compound, space group, case, measured, functional, result
In3NiO6, R-3, -, -, r²SCAN+U, heat of formation -1.66 eV per atom
Ag5S4Ti, P2_1/c, -, -, r²SCAN+rVV10, mass per unit volume 6.18 g cm⁻³; decomposition energy (negative if stable) 31 meV atom⁻¹; cohesive energy 3.79 eV per atom; DOS at EF 0.26 per eV per atom
K10MgSc8GeS20, P2, (010) surface, -, r2SCAN, surface energy σ 0.26 J/m2
L12 Fe3Ga, Pm-3m, -, -, r2SCAN, heat of formation -0.13 eV per atom
AsCrRh, P-62m, -, "ordered moment = 2.21 μB (for Cr, 3.5 K, neutron powder diffraction)", r2SCAN, maximum local moment m_max 3.42 Bohr magnetons; spontaneous magnetization 0.00 T; absolute value of the spin polarization at EF 0.00 %; min(E_non-FM) − EFM -14 meV per magnetic atom
InSn2Te, P-3m1, -, -, r²SCAN+rVV10, mass per unit volume 5.56 g cm⁻³; decomposition energy (negative if stable) 18 meV atom⁻¹; cohesive energy 3.19 eV per atom; DOS at EF 0.00 per eV per atom
GaO4Sb, P-42_1m, -, -, HSE06, calculated smallest direct gap 2.96 eV; calculated Eg^SOC 2.96 eV
C28H2O10N28S4, P-1, -, -, HSE06+D3, calculated E_gap 1.67 eV
As2TiZr, P6_3mc, -, -, r2SCAN, heat of formation -1.19 eV per atom
InSiSr, Pnma, non-spin-polarized, -, r2SCAN, cell volume per atom 26.4 Å^3/atom
Na2MgMoO4, Pmn21, -, -, r2SCAN, shear modulus 39 GPa; E 102 GPa
Si3V5, P6_3/mcm, -, Si3V5 (I4/mcm): volume = 13.21 Å³/atom (diffraction), r2SCAN, cell volume per atom 13.1 Å^3/atom
Co3Cu2O5, P-3m1, -, -, r²SCAN+U, shear modulus 51 GPa; E 139 GPa
Hg2Te, P3m1, -, -, r²SCAN+rVV10, heat of formation -0.10 eV per atom
LuFeC, P42/mmc, -, -, r2SCAN, K0 124 GPa
Si3Tc2Zn, C2/c, -, -, r2SCAN, cell volume per atom 13.0 Å^3/atom
AsGe2In, I-42d, (100) face, -, r2SCAN, workfunction 4.36 eV
CCr2In, P6_3/mmc, -, -, r2SCAN, decomposition energy (negative if stable) -11 meV atom⁻¹
AsF8Sc, Pnma, -, -, r²SCAN+rVV10, mass per unit volume 3.12 g cm⁻³; decomposition energy (negative if stable) 2 meV atom⁻¹; cohesive energy 4.50 eV per atom
Mo2Si, I4/mcm, -, -, PBEsol+DMFT at 600 K with a fixed double counting, relative DMFT spectral weight of the magnetic ions at the poorer gap edge (taken as 0 for no gap or a gap set by a wide band) 0.00 %
MgNaO6WY, P2_1, -, -, r2SCAN, cell volume per atom 11.4 Å^3/atom
Mn2S3Zn, Cmc2_1, -, -, r2SCAN, shear modulus 22 GPa; E 59 GPa
NiSiZr, Pnma, "(210) face, non-spin-polarized", -, r2SCAN, workfunction 4.25 eV
Li4MgTiGa2, P-4m2, -, -, PBEsol, K0 46 GPa